Calculated properties

| Formula | Symmetry | Case | Method | Remark | Result | experiment |
|---|---|---|---|---|---|---|
| ordered Ta0.5Nb0.5Pt | C2/m, No. 12 | +0.8% biaxial strain in the (001) plane | PET-MAD-S 1.6 (machine-learned potential) | - | volume per atom 16.4 Å³/atom | - |
| Nb3Ti2CN4 | P-6m2, No. 187 | - | DFT-r2SCAN | - | bulk modulus B_0 294 GPa | - |
| Y2ScNiCu2Al3 | Amm2 | - | DFT-r2SCAN | - | EPC constant λ 0.444; electron mean free path (EMFP) at 300 K 4.216 nm | - |
| B4P2AsSb | P-4m2, No. 115 | - | PET-OMat-S (machine-learned potential) | - | bulk modulus B_0 130 GPa | - |
| Mg2In2Br5Cl | I4/mmm | - | DFT-PBEsol | - | bulk modulus B_0 32 GPa | - |
| CdHgS2 | C2 | +2.4% biaxial strain in the (010) plane | DFT-PBEsol | - | volume per atom 22.5 Å³/atom | - |
| HgMg6Se3Te4 | R3m, No. 160 | - | DFT-PBEsol | - | heat of formation -0.86 eV per atom | - |
| orthorhombic CuTe | - | - | r2SCAN+rVV10 | - | volume per atom 22.7 Å³/atom | volume 22.45 Å³/atom (diffraction) |
| Ga6Se5S | Cm, No. 8 | - | rVV10 | doubtful: it relaxed to a cell whose proportions differ from the given one's by over 8% | heat of formation -0.59 eV per atom | - |
| Sr2Hf3O8 | C2/m | at 1.5 GPa | DFT-PBEsol | - | lowest ω_opt(Γ) (< 0 if imaginary) 86.76 cm-1; ε_∞ (isotropic average) 3.844; long-wavelength refractive index n_∞ averaged over polarisation directions 1.961 | - |
| AgRbSe | P4/nmm, No. 129 | - | PET-MAD-S 1.6 (machine-learned potential) | - | Hill shear modulus 12.95 GPa; Young's modulus (Voigt–Reuss–Hill average) 33.57 GPa; C11 49.50 GPa; C12 11.86 GPa; C13 20.83 GPa; C33 40.48 GPa | - |
| Li2ZrY | Fm-3m, No. 225 | - | DFT-r2SCAN | - | electron mean free path (EMFP) at 300 K 2.373 nm | - |
| Ga2In2NSb3 | P3m1, No. 156 | - | PET-MAD-S 1.6 (machine-learned potential) | - | lowest ω_opt(Γ) (< 0 if imaginary) -133.2 cm-1 | - |
| W2ZrS5Se | Cm, No. 8 | at 6 GPa | GFN1-xTB (tight binding) | - | lowest ω_opt(Γ) (< 0 if imaginary) 67.33 cm-1 | - |
| ordered In0.5Al0.25Ga0.25Se | P1, No. 1 | - | DFT-PBEsol | - | volume per atom 25.8 Å³/atom | - |
| ZrV3 | Fm-3m | - | PET-MAD-S 1.6 (machine-learned potential) | - | heat of formation 0.23 eV per atom | - |
| Ti4AlN2S | P-6m2 | - | DFT-HSE06 | - | C33 350.2 GPa; C44 148.9 GPa; VRH Poisson's ratio 0.219; v_L (polycrystal) 8.624 km/s; polycrystalline shear wave velocity 5.172 km/s; θ_D^el 735.5 K | - |
| GaSeF | R3m, No. 160 | at 6 GPa | rVV10 | - | volume per atom 19.1 Å³/atom | - |
| In4N2PAs | P3m1, No. 156 | - | r2SCAN-L | - | heat of formation -0.03 eV per atom | - |
| CsKRb2Mg4P4 | I4mm | - | DFT-HSE06 | - | lowest ω_opt(Γ) (< 0 if imaginary) 64.04 cm-1 | - |
| ZnLiCu2La4Si4 | Imm2, No. 44 | - | BEEF-vdW | - | volume per atom 22.2 Å³/atom | - |
| Al4Ni3Rh | Im-3m, No. 229 | - | DFT-PBEsol | without LO-TO splitting | highest optical phonon frequency at Γ 378 cm-1 | - |
| AuCa2P | R3m, No. 160 | - | DFT-PBEsol | - | Hill shear modulus 18.93 GPa; Young's modulus (Voigt–Reuss–Hill average) 49.40 GPa; C11 70.16 GPa; C12 32.30 GPa; C13 28.92 GPa | - |
| HfNH | F-43m, No. 216 | - | DFT-PBEsol | - | heat of formation -1.31 eV per atom | - |
| AlPdCaSi2 | I-4m2, No. 119 | - | optB88-vdW | - | C33 193.1 GPa; C44 41.77 GPa; VRH Poisson's ratio 0.292; v_L (polycrystal) 5.912 km/s; polycrystalline shear wave velocity 3.206 km/s; θ_D^el 407.0 K | - |
| ordered GaSbTe0.5S1.5Se | P1, No. 1 | - | DFT-PBEsol | - | volume per atom 27.7 Å³/atom | - |
| zinc blende InN | - | - | DFT-PBEsol | without LO-TO splitting | highest optical phonon frequency at Γ 451 cm-1 | InN (F-43m): highest zone-centre phonon 457 cm⁻¹ (film, Raman scattering) |
| B4PAs2Sb | Pmm2, No. 25 | - | SCAN+rVV10 | - | volume per atom 14.1 Å³/atom | - |
| Nb3HfC4 | Cmmm, No. 65 | - | HISS | - | θ_D^el 749.0 K | - |
| La2MgGeO6 | R-3, No. 148 | at 20 GPa | PBE0 | - | lowest ω_opt(Γ) (< 0 if imaginary) 45.90 cm-1 | - |
| MgBeGe2P4 | I-4 | - | DFT-HSE06 | - | calculated E_gap 1.96 eV | - |
| RhAsS | Pca21, No. 29 | - | DFT-PBEsol | - | calculated E_gap 1.17 eV | RhAsS (phase not stated): band gap 1.2 eV |